fcc Cu, 1.5 GPa by GGA-PBEsol -> atomic volume 11.2 Å³ per atom; vs experiment: Cu (Fm-3m) at ambient pressure: volume = 11.81 Å³/atom (diffraction)
TaVS5 (No. 107), 1 GPa by MACE-MPA-0 (machine-learned potential) -> atomic volume 31.8 Å³ per atom
ScAlN2 (No. 33) by GGA-PBE -> atomic volume 12.4 Å³ per atom
Hg4SSeTe2 (No. 111) by r²SCAN -> atomic volume 31.6 Å³ per atom